1. SrCuZnGa2 in I-4m2: HSE06 hybrid DFT atomic volume 20.1 Å^3/atom
2. Cd₃In₃P₃SeS₂ in Cm: r2SCAN+D3(BJ)-ATM atomic volume 25.8 Å^3/atom
3. Sc₂N in P6₃mc, (112̄0) in-plane biaxial strain of +2.4%: DFT (PBEsol) atomic volume 16.3 Å^3/atom
4. Lu2PtAl3 in R-3m: MACE-MPA-0 (machine-learned potential) atomic volume 18.7 Å^3/atom
5. Hf₂PtS₆ in P3̄m1, +2% axial strain in the [112̄0] direction: MACE-MPA-0+D3(BJ) (machine-learned potential) atomic volume 20.6 Å^3/atom
6. YLuO₃ in Pnma, (001) in-plane biaxial strain of +1.5%: r2SCAN meta-GGA atomic volume 13.7 Å^3/atom
7. SrCdSbH in P3m1: r2SCAN meta-GGA atomic volume 24.2 Å^3/atom
8. RhNi3 in I4/mmm: PET-OMat-S (machine-learned potential) atomic volume 11.7 Å^3/atom
9. Ta3W5 in Im-3m: r2SCAN meta-GGA atomic volume 16.6 Å^3/atom
10. wurtzite CdTe in P6₃mc: r2SCAN+D3(BJ) atomic volume 34.3 Å^3/atom [experimental value: CdTe (F-43m): volume = 34.01 Å³/atom (diffraction)]
11. Zn₆Te₅O in Pm: DFT (PBEsol) atomic volume 24.8 Å^3/atom
12. Na₃EuBi₂S₆ in C2/m: DFT (PBEsol) atomic volume 23.3 Å^3/atom
13. TiAs in P6̄m2: r2SCAN meta-GGA atomic volume 17.6 Å^3/atom
14. IrRuGe in P6̄2m: SevenNet-l3i5 (machine-learned potential) atomic volume 14.8 Å^3/atom
15. Ni₂AuGa in P4/mmm: OFR2 atomic volume 12.8 Å^3/atom
16. Mo₇Ir in Pm3̄: PET-MAD-S 1.6 (machine-learned potential) atomic volume 15.5 Å^3/atom
17. Y4PNS2 in P2/m: rev-vdW-DF2 atomic volume 19.7 Å^3/atom
18. RbK₂TlI₄ in P2/m: WC atomic volume 43.9 Å^3/atom
19. TiCo₂In in Fm3̄m: MACE-MPA-0 (machine-learned potential) atomic volume 14.0 Å^3/atom
20. NbHf₃C₄ in Pmmm: r2SCAN meta-GGA atomic volume 12.1 Å^3/atom
21. Hg4Zn3Se2Te5 in R3m: HSE06 hybrid DFT atomic volume 30.9 Å^3/atom
22. YCuAl in C2/m: r2SCAN+rVV10 atomic volume 19.1 Å^3/atom
23. La₂CCl₂ in P3̄m1: SevenNet-l3i5+D3(BJ) (machine-learned potential) atomic volume 25.3 Å^3/atom
24. Ga₂SSeTe in Cm: DFT (PBEsol) atomic volume 25.7 Å^3/atom
25. Zr₂Co in I4/mcm: DFT (PBEsol) atomic volume 17.7 Å^3/atom [experimental value: volume = 18.62 Å³/atom (diffraction)]
26. LiZnN in F-43m, -1% uniaxial strain along [111]: SCAN atomic volume 9.5 Å^3/atom [experimental value: unstrained LiZnN (F-43m): volume = 9.67 Å³/atom (diffraction)]
27. SbAsN2O2 in P1: DFT (PBEsol) atomic volume 17.4 Å^3/atom
28. SiC in I212121, -1% biaxial strain in the (001) plane: r2SCAN meta-GGA atomic volume 10.8 Å^3/atom [experimental value: unstrained SiC (24-layer polytype, R3m): volume = 10.37 Å³/atom (diffraction)]
29. NaYSeTe in R3m: WC atomic volume 27.7 Å^3/atom
30. HfTiMoCu in P4mm: TM atomic volume 16.1 Å^3/atom
31. CrB-type YSi: DFT-LDA atomic volume 20.6 Å^3/atom
32. ZrAlGe in P6̄2m: r2SCAN meta-GGA atomic volume 17.6 Å^3/atom